Pb2SiC (space group P3m1)
functional: HSE06
volume: 21 Å³ per atom

NaScTe2 (space group R-3m, no. 166)
functional: OFR2
formation energy: -1.3 eV per atom

Al3BP3Sb (space group Pmm2, no. 25)
functional: LDA
volume: 19 Å³ per atom

PbMn2O6 (space group P-31m, no. 162)
functional: HSE06
remark: not the ground state
formation energy: -1.4 eV per atom

hexagonal GeSb4Te7 (space group P-3m1, no. 164), +0.75% uniaxial strain parallel to [11-20]
functional: r²SCAN+rVV10
volume: 32 Å³ per atom

BiInF6 (space group R-3, no. 148)
functional: PBEsol
mean electronic relative permittivity: 2.557
long-wavelength refractive index (mean over directions): 1.599
birefringence (extraordinary less ordinary index): 0.016

TaRhNi2 (space group I-4m2, no. 119)
functional: r²SCAN
formation energy: -0.4 eV per atom

ordered CsFe2Se1.5S0.5 (space group Amm2, no. 38)
functional: SevenNet-l3i5 (machine-learned potential)
formation energy: -0.5 eV per atom

ordered Cd0.75Hg0.25Te (space group R3m, no. 160), +2.25% axial strain along [1-100] at fixed cross-section
functional: r²SCAN
remark: without LO-TO splitting
highest zone-center phonon: 150 cm⁻¹

K2MoO2S2 (space group C2/c)
functional: PBEsol
formation energy: -1.5 eV per atom

Ca2MgTe2S (space group Immm)
functional: r²SCAN+D3(BJ)-ATM
remark: doubtful: it includes the strain energy of another functional's geometry
energy of mixing from Ca2MgS3 and Ca2MgTe3 in the Immm structure: 45.40 meV/atom

AgCu2Al (space group Pmm2, no. 25)
functional: r²SCAN
formation energy: -0.1 eV per atom

ordered Mg0.5Cd0.5S (space group P-4m2, no. 115)
functional: LDA
volume: 23 Å³ per atom

ordered Mg0.5Zn0.5KH2F (space group I4/mmm, no. 139)
functional: PBEsol
electron effective mass: 0.39 electron masses

Ti2PdB2 (space group Cmmm, no. 65)
functional: r²SCAN
lowest optical phonon at the zone centre (negative if imaginary): 173.4 cm⁻¹

CoMoN2 (space group P63mc, no. 186)
functional: HSE06
computed band gap: 0.0 eV

KGeO6I (space group P312, no. 149), +1.2% uniaxial strain parallel to [1-100]
functional: r²SCAN
lattice constant a: 5.067 Å
lattice constant c: 6.033 Å
density: 4.179 g/cm³
mean distance to the nearest neighbour: 1.988 Å
shortest distance from Ge to its first shell of neighbours: 1.900 Å
longest distance from Ge to its first shell of neighbours: 1.913 Å

Be2AsN3 (space group Cmc21, no. 36), at 10 GPa
functional: r²SCAN
lattice constant a: 8.559 Å
lattice constant b: 4.932 Å
lattice constant c: 4.666 Å
density: 4.551 g/cm³
mean distance to the nearest neighbour: 1.723 Å
mean distance from the As site to its 4 nearest neighbours: 1.783 Å

hcp Cd, at 1.5 GPa
functional: PBEsol
remark: doubtful: two programs disagree under PBEsol; without LO-TO splitting
highest zone-center phonon: 103 cm⁻¹

Nb2C (space group Pnnm, no. 58)
functional: r²SCAN
electron-phonon coupling constant λ: 0.298
electrons' mean free path at 300 K: 8.091 nm

Mg4Au3Ga (space group P4/mmm, no. 123)
functional: PBEsol
bulk modulus: 78 GPa

anatase (TiO2)
functional: LAK
volume: 12 Å³ per atom
measured: volume 11.36 Å³/atom (diffraction)

Hf5Cd (space group P4/mmm, no. 123), +1% uniaxial strain parallel to [100]
functional: AM05
volume: 21 Å³ per atom

MgPt2In (space group I4/mmm, no. 139)
functional: optB88-vdW
elastic constant C13: 132.3 GPa
elastic constant C33: 190.5 GPa
elastic constant C44: 71.68 GPa
Poisson's ratio (Hill average): 0.347
longitudinal speed of sound in a polycrystal: 4.050 km/s
transverse speed of sound in a polycrystal: 1.961 km/s

KTaAs2 (space group I-42d, no. 122)
functional: HSE06
computed band gap: 1.0 eV

MgZn2S3 (space group I-4m2, no. 119)
functional: PET-OMat-S (machine-learned potential)
mean lattice thermal conductivity at 300 K: 14.31 W/(m K)
lattice thermal conductivity across the c axis at 300 K: 15.67 W/(m K)
mean lattice thermal conductivity at 300 K with a single isotope of each element: 14.81 W/(m K)

Rb2AgSb (space group Cmcm, no. 63)
functional: rev-vdW-DF2
electron effective mass: 0.36 electron masses

In3AlN3As (space group Pm, no. 6)
functional: HISS+SOC
volume: 17 Å³ per atom

Pb3Cd2SeTe4 (space group R-3m, no. 166)
functional: TM
remark: doubtful: the gap is so narrow that the bands may be inverted
hole mass (harmonic mean over directions): 0.514 m_e

Pb2HgSn2S5 (space group R-3m)
functional: r²SCAN
electron effective mass: 0.26 electron masses

HfTa2S5Se (space group P3m1, no. 156)
functional: r²SCAN+D3(BJ)
remark: without LO-TO splitting
highest zone-center phonon: 365 cm⁻¹

ZnAlBTe4 (space group I-4, no. 82)
functional: SevenNet-0 (machine-learned potential)
formation energy: -0.2 eV per atom